DFT-LDA predicts that CoAuCuIn (F-43m, No. 216) (-1.2% biaxial strain in the (110) plane) has a mean atomic volume of 13.8 Å^3/atom.
SevenNet-0 (machine-learned potential) predicts that Cu₃In₂AlO₆ (C2/m, No. 12) has a mean atomic volume of 12.9 Å^3/atom.
GGA-PBEsol gives Na₃SbO₄ (P-43n, No. 218) (-2% biaxial strain in the (111) plane) a mean atomic volume of 14.9 Å^3/atom. Experiment gives unstrained Na3SbO4 (P2/c) a volume of 12.21 Å³/atom (diffraction).
r²SCAN gives Ac₂ZnPb (Fm-3m, No. 225) a mean atomic volume of 33.3 Å^3/atom.
GGA-PBE gives Ni₆GaBi (Pmm2, No. 25) (+3% biaxial strain in the (010) plane) a mean atomic volume of 13.2 Å^3/atom.
GGA-PBEsol predicts that AgInBi (Imm2, No. 44) (-1% uniaxial strain along [010]) has a mean atomic volume of 23.9 Å^3/atom.
PBE+U gives Eu2Mg7Pr2Ge6 (C2/m) a mean atomic volume of 23.8 Å^3/atom.
MACE-MPA-0 (machine-learned potential) predicts that SrSi₂ (R-3m, No. 166) has a mean atomic volume of 23.8 Å^3/atom. In experiments on SrSi2 (P4332), the volume is 23.04 Å³/atom (diffraction).
GGA-PBE predicts that CdSnO₃ (Cm, No. 8) has a mean atomic volume of 14.9 Å^3/atom.
r²SCAN predicts that MgGeN₂ (R-3m, No. 166) has a mean atomic volume of 9.4 Å^3/atom.
GGA-PBE predicts that W₂Co₂CuAl₃ (Pmmm, No. 47) (at 4 GPa) has a mean atomic volume of 13.2 Å^3/atom.
GGA-PBEsol gives YInGeMoS₈ (I-4m2, No. 119) a mean atomic volume of 23.8 Å^3/atom.
GGA-PBEsol gives CaZrCd4Sb4 (P2/m) (-1.5% biaxial strain in the (001) plane) a mean atomic volume of 26.1 Å^3/atom.
GGA-PBEsol gives Sr₂HfSnO₆ (P4/mmm, No. 123) a mean atomic volume of 13.6 Å^3/atom.
PBE+D3(BJ) predicts that rock-salt KCl (Fm-3m, No. 225) (-3.6% biaxial strain in the (001) plane) has a mean atomic volume of 29.0 Å^3/atom. Experiment gives unstrained KCl (Fm-3m) a volume of 30.94 Å³/atom (diffraction).
PBE+D3(BJ) gives SnP₂ (P2₁/m, No. 11) a mean atomic volume of 21.2 Å^3/atom.